Simulation summary

At the r²SCAN+rVV10 level, CuMg2GaS4 (I-42m) shows a cell volume per atom of 20 Å3/atom.
At the r2SCAN level, HfCoGa (P-62m) shows a cell volume per atom of 15 Å3/atom.
At the r2SCAN level, BaP3 (C2/m) shows a cell volume per atom of 25 Å3/atom.
At the r2SCAN level, D022 NbAl3 (I4/mmm) shows a cell volume per atom of 16 Å3/atom.
According to r2SCAN, BaWN3 (P21/c) has a cell volume per atom of 17 Å3/atom.
At the r2SCAN level, Sc2MgN (Cmcm) shows a cell volume per atom of 17 Å3/atom.
At the r2SCAN level, SrHgAl (Pnma) shows a cell volume per atom of 26 Å3/atom.
According to r2SCAN, SnSiTe3 (P-31m) has a cell volume per atom of 33 Å3/atom.
According to r2SCAN, ilmenite-type ZnGeO3 has a cell volume per atom of 10 Å3/atom.
At the r2SCAN level, MgTaIr2 (I4/mmm) shows a cell volume per atom of 15 Å3/atom.
According to r²SCAN+rVV10, CuMg2InSe4 (Cm) has a cell volume per atom of 25 Å3/atom.
At the r²SCAN+rVV10 level, Zr6Mn7 (C2/m) shows a cell volume per atom of 18 Å3/atom.
According to r²SCAN+rVV10, PbSnS2 (P21/m) has a cell volume per atom of 25 Å3/atom.
According to r2SCAN, Ba2TiS4 (Pnma) has a cell volume per atom of 28 Å3/atom. Experiment gives it a volume of 27.27 Å³/atom (diffraction).
At the r2SCAN level, Zr6In2N (Fm-3m) shows a cell volume per atom of 20 Å3/atom.
According to r²SCAN+rVV10, NbBr4 (C2/m) has a cell volume per atom of 29 Å3/atom. In the lab, it shows a volume of 28.93 Å³/atom (298 K, diffraction).
According to r²SCANh, BaGe2O5 (P21/c) has a cell volume per atom of 14 Å3/atom.
According to r2SCAN, ThRhCd2 (Cmcm) has a cell volume per atom of 22 Å3/atom.
According to r2SCAN, DyFe4Be (P6/mmm) has a cell volume per atom of 14 Å3/atom.
According to r2SCAN, La3BiS6 (R-3) has a cell volume per atom of 30 Å3/atom.
According to r²SCAN+rVV10, SrO2 (I4/mmm) (treated as non-magnetic) has a cell volume per atom of 14 Å3/atom. As measured, SrO2 (I4/mmm) has a volume of 13.76 Å³/atom (diffraction).
According to HSEsol, Ga2GeSe (I-42d) has a cell volume per atom of 23 Å3/atom.
At the r²SCAN+rVV10 level, K2MgSnTe4 (I-42m) shows a cell volume per atom of 34 Å3/atom.
At the r²SCAN+rVV10 level, Pb3TiO5 (P4/nmm) shows a cell volume per atom of 16 Å3/atom.
At the r2SCAN level, Nb8Tc (I4/mmm) shows a cell volume per atom of 18 Å3/atom.
At the r2SCAN level, Gd3Tl7 (Cmmm) shows a cell volume per atom of 27 Å3/atom.
At the r2SCAN level, Ti6CSe2 (C2/m) shows a cell volume per atom of 15 Å3/atom.
According to r²SCANh, Na2Ta4O11 (R-3c) has a cell volume per atom of 12 Å3/atom. Experiment gives it a volume of 11.99 Å³/atom (diffraction).
At the r2SCAN level, PbSc2Te4 (P2/m) shows a cell volume per atom of 33 Å3/atom.
According to r²SCAN+rVV10, GaPSe2S2 (C2) has a cell volume per atom of 24 Å3/atom.
According to optB86b-vdW, LaIr3 (R-3m) has a cell volume per atom of 18 Å3/atom.
At the r²SCAN+rVV10 level, Sm3CuSiS7 (P63) shows a cell volume per atom of 21 Å3/atom.